Simulation summary

When Fr5HCl4 (I4/m) is calculated with DFT (PBEsol), the effective mass of electrons is 0.64 m_0.
We ran DFT (LDA) on La2MgZnN (P4/mmm) (at 4.5 GPa) and found that its average DOS within approximately ±0.2 eV of the Fermi level is 0.656 states/eV per atom.
When tetragonal CoNi5 (P4/mmm) is calculated with EAM (force field), the minimum optical phonon frequency ω_min at the Γ point (imaginary modes negative) is 109.7 cm⁻¹.
When tetragonal Ag2Ni5 (I4/mmm) is calculated with EAM (force field), the atomic volume is 13 Å3/atom.
When rhombohedral Ta3WZr2 (R-3m) is calculated with EAM (force field) (remark: doubtful: it relaxed to a cell whose proportions differ from the given one's by over 8%), the minimum optical phonon frequency ω_min at the Γ point (imaginary modes negative) is 42.93 cm⁻¹.
When orthorhombic K2Li2Se4Ti (C222) (strained +2.25% in shear between [100] and [001]) is calculated with MS-PBEl, the energy relative to the unstrained structure is 0.614 meV/atom and the shear stress is 0.287 GPa.
When orthorhombic ordered Sn0.25Si0.75 (Pmn21) is calculated with GFN1-xTB (tight binding), the atomic volume is 24 Å3/atom.
When monoclinic CaFeOS (P21) (biaxial ε∥ = +2.4%, (100) plane) is calculated with PBEsol+DMFT, the largest screened d-shell local moment in the paramagnetic phase is 3.801 Bohr magnetons and the max. instantaneous d moment is 3.830 Bohr magnetons.
When triclinic At2Ca3I4 (P-1) is calculated with r2SCAN-L (remark: doubtful: it includes the strain energy of another functional's geometry), the energy of mixing ΔE_mix (reference states: CaAt2 and CaI2, both in space group P-3m1) is 0.683 meV/atom.
When orthorhombic Co3Cr2FeTa6 (Immm) is calculated with SevenNet-l3i5 (machine-learned potential), the K0 is 212 GPa.
When tetragonal Mo2W (P4/nmm) is calculated with HISS (remark: doubtful), the average DOS within approximately ±0.2 eV of the Fermi level is 0.409 states/eV per atom.
We ran PET-OMat-S+D3(BJ) (machine-learned potential) on Au2N2C2SO (Pm) (+3% biaxial strain in the (001) plane) and found that its energy relative to the unstrained structure is 1.902 meV/atom and its mean in-plane stress (negative in compression) is 0.560 GPa.
When cubic Co4NbRh (F-43m) is calculated with TM, the average DOS within approximately ±0.2 eV of the Fermi level is 1.318 states/eV per atom, the spin polarisation of the electronic states near the Fermi level is -66.85 % and the largest atomic spin magnetic moment is 1.551 Bohr magnetons.
We ran optB86b-vdW on orthorhombic Al3Ti2W (Cmmm) (remark: doubtful: the average over energy may be far from the value at the Fermi level itself, and can even change the other way) and found that its average DOS within approximately ±0.2 eV of the Fermi level is 0.665 states/eV per atom.
We ran vdW-DF-C09 on 8H-zinc(II) sulfide (P63mc) (biaxial ε∥ = +1.6%, (11-20) plane) and found that its atomic volume is 20 Å3/atom. When unstrained ZnS (8-layer polytype, P63mc) is measured, the volume is 19.71 Å³/atom (diffraction).
We ran DFT (r2SCAN) on In4AlAsBi4 (R3m) and found that its mass per unit volume is 6.596 g/cm³, its mean distance to the closest neighbouring atom is 2.791 angstrom, its cell parameter a is 4.634 angstrom, its lattice constant c is 56.74 angstrom and its average distance from the Bi site to its 4 nearest neighbors is 2.865 angstrom.